Q: What does DFT-r2SCAN give for InTaS2 (space group P-6m2)?
A: The electrical resistivity at 300 K is 44 micro-ohm cm.

Task: estimate the DFT-r2SCAN result for tetragonal ThPd2 (space group I4/mmm, no. 139).
Answer: electrical resistivity at 300 K 9 micro-ohm cm

Task: estimate the DFT-r2SCAN result for hexagonal Mg2InN (space group P63/mmc, no. 194).
Answer: electrical resistivity at 300 K 42 micro-ohm cm

Q: What does DFT-PBEsol give for tetragonal NbSiAs (space group P4/nmm, no. 129)?
A: The electrical resistivity at 300 K is 39 micro-ohm cm.
In the lab, it shows a resistivity of 410 μΩ cm (300 K).

Q: What does DFT-r2SCAN give for hexagonal LiPt (space group P-6m2, no. 187)?
A: The electrical resistivity at 300 K is 4 micro-ohm cm.

Task: estimate the DFT-PBEsol result for Na2MgIn4 (space group I4/mmm).
Answer: electrical resistivity at 300 K 12 micro-ohm cm

Q: What does DFT-r2SCAN give for hexagonal ordered Sr0.5Ca0.5NiP (space group P-6m2, no. 187)?
A: The electrical resistivity at 300 K is 18 micro-ohm cm.

Q: What does DFT-r2SCAN give for tetragonal LiSc2TcAg2 (space group P4/mmm, no. 123)?
A: The electrical resistivity at 300 K is 15 micro-ohm cm.

Q: What does DFT-r2SCAN give for tetragonal ScHgH (space group P4/nmm, no. 129)?
A: The electrical resistivity at 300 K is 60 micro-ohm cm.

Task: estimate the DFT-PBEsol result for NaCa2Cu3Sb3 (space group P-6m2).
Answer: electrical resistivity at 300 K 22 micro-ohm cm

Q: What does DFT-PBEsol give for La3GaCl3 (space group Pm-3m)?
A: The electrical resistivity at 300 K is 28 micro-ohm cm.

Task: estimate the DFT-r2SCAN result for La3Mg2Be2Si4 (space group Pmmm).
Answer: electrical resistivity at 300 K 52 micro-ohm cm

Q: What does DFT-r2SCAN give for hexagonal Mg2PtSi (space group P63/mmc, no. 194)?
A: The electrical resistivity at 300 K is 13 micro-ohm cm.

Task: estimate the DFT-r2SCAN result for cubic Th4GeAs3 (space group Pm-3m, no. 221).
Answer: electrical resistivity at 300 K 18 micro-ohm cm

Q: What does DFT-PBEsol give for tetragonal ZrZnGa (space group P4/nmm, no. 129)?
A: The electrical resistivity at 300 K is 17 micro-ohm cm.

Q: What does DFT-r2SCAN give for tetragonal LaRuSi3 (space group I4mm, no. 107)?
A: The electrical resistivity at 300 K is 27 micro-ohm cm.

Task: estimate the DFT-PBEsol result for orthorhombic Ag6CdSb (space group Pmm2, no. 25).
Answer: electrical resistivity at 300 K 10 micro-ohm cm

Q: What does DFT-r2SCAN give for hexagonal Sc2HfN (space group P63/mmc, no. 194)?
A: The electrical resistivity at 300 K is 132 micro-ohm cm.

Task: estimate the DFT-r2SCAN result for hexagonal YbZnGe (space group P63mc, no. 186).
Answer: electrical resistivity at 300 K 23 micro-ohm cm

Q: What does DFT-r2SCAN give for orthorhombic LiYIn2 (space group Cmcm, no. 63)?
A: The electrical resistivity at 300 K is 25 micro-ohm cm.

Task: estimate the DFT-r2SCAN result for cubic MgRh2Ge (space group Fm-3m, no. 225).
Answer: electrical resistivity at 300 K 10 micro-ohm cm

Q: What does DFT-PBEsol give for Sc4CS3 (space group R-3m)?
A: The electrical resistivity at 300 K is 30 micro-ohm cm.

Q: What does DFT-r2SCAN give for tetragonal MgIn (space group P4/mmm, no. 123)?
A: The electrical resistivity at 300 K is 5 micro-ohm cm.

Q: What does DFT-r2SCAN give for V2AlC MAX phase (space group P63/mmc)?
A: The electrical resistivity at 300 K is 19 micro-ohm cm.
In experiments on it, the resistivity is 25 μΩ cm (211 MAX phase, 300 K).